Calculated properties

Task: estimate the r²SCAN result for Mg₈ZrHg₇ intermetallic in Pmm2.
Answer: ρ 8.50 g/cc, E_hull (compound itself excluded from the hull) 32 meV per atom, E_coh 1.62 eV per atom and density of states at the Fermi energy 0.33 per eV per atom

Q: What does HSE06 give for Al₂GaLiO₂N₂ in P2₁?
A: The cell volume per atom is 10.5 Å^3/atom.

Task: estimate the r2SCAN+rVV10 result for KVTeO5 in P21/c.
Answer: bulk modulus B0 42 GPa

Task: estimate the r²SCAN result for the (10-11) surface of RbNbTe2 in P63/mmc.
Answer: surface energy 0.30 J/m²

Task: estimate the r²SCAN result for strontium aluminum phosphide (Sr₃Al₂P₄) in C2/c.
Answer: cell volume per atom 24.9 Å^3/atom

Task: estimate the r²SCAN result for niobium cobalt germanide (Nb₁₃Co₁₁Ge₁₂) in Pm (remark: the magnetic order is undecided).
Answer: total magnetic moment per atom 0.00 μB/atom

Task: estimate the r²SCAN result for iron gallium aluminum selenide (FeGaAlSe₄) in I-4.
Answer: ρ 4.54 g/cc, E_hull (compound itself excluded from the hull) 15 meV per atom and E_coh 3.74 eV per atom

Q: What does r²SCAN give for Si₈O₁₇ in Imm2?
A: The total magnetic moment per atom is 0.00 μB/atom.

Q: What does r²SCAN give for a (0001) slab of yttrium zirconium boride (YZrB₄) in P6/mmm?
A: The electron work function is 3.12 eV.

Task: estimate the r²SCAN result for gadolinium molybdenum nitride (GdMoN₃) in C2/c.
Answer: bulk modulus B0 67 GPa

Task: estimate the r²SCAN result for lithium hafnium nitride (LiHf₂N₃) in P-3m1.
Answer: ρ 9.73 g/cc, E_hull (compound itself excluded from the hull) 56 meV per atom and E_coh 6.50 eV per atom

Q: What does r2SCAN+rVV10 give for gallium germanide (Ga₃Ge) in Fm-3m?
A: The cell volume per atom is 18.1 Å^3/atom.

Q: What does r²SCAN give for Sc₃Mn₁₈Sn₁₉ intermetallic in C2/m?
A: The formation energy from the elements is -0.12 eV per atom.

Task: estimate the r²SCAN result for spinel V₂LiO₄.
Answer: formation energy from the elements -2.61 eV per atom

Q: What does HSE06 give for sodium indium telluride (NaInTe₂) in I4/mcm?
A: The theoretical minimum direct band gap is 1.53 eV and the theoretical SOC-corrected band gap is 1.23 eV.

Q: What does the study of adsorption in HSE06 (starting from r2SCAN's structures) give for a (121) slab of ScCoO₃ perovskite (slab: large)?
A: The CO adsorption energy (HSE06) is -1.50 eV.

Q: What does r²SCAN give for the (0001) surface of HfCd in P-3m1?
A: The surface energy is 1.04 J/m².

Task: estimate the RPBE result for a (110) slab of dysprosium nickel silicide (DyNi₄Si) in Cmmm.
Answer: O adsorption energy (RPBE) -1.95 eV, C adsorption energy (RPBE) 1.64 eV and carbon adsorption energy minus oxygen adsorption energy calculated with the RPBE functional 3.59 eV

Experiment gives PbSnO3 (Fd-3m) a volume of 15.39 Å³/atom (diffraction).
Q: What does r²SCAN give for PbSnO3 in Ima2?
A: The cell volume per atom is 13.6 Å^3/atom.

Q: What does r²SCAN give for a (111) slab of beta-zirconium monosilicide?
A: The F adsorption energy (r2SCAN) is -1.70 eV.

Q: What does HSE06 give for Be4GeS6 in I-42d?
A: The theoretical minimum direct band gap is 3.31 eV, the theoretical SOC-corrected band gap is 3.28 eV, the ρ is 2.81 g/cc and the E_hull (compound itself excluded from the hull) is 42 meV per atom.

Q: What does r2SCAN+rVV10 give for Cs₇AsTe₂ in P6₃/mmc?
A: The bulk modulus B0 is 12 GPa.

Q: What does r²SCAN give for molybdenum gallium aluminum boride (Mo₁₆Ga₅Al₇B₁₆) in Cmm2?
A: The formation energy from the elements is -0.43 eV per atom.

Q: What does r²SCAN give for hafnium titanium nitride (Hf₂Ti₂N₃) in R-3m?
A: The bulk modulus B0 is 230 GPa.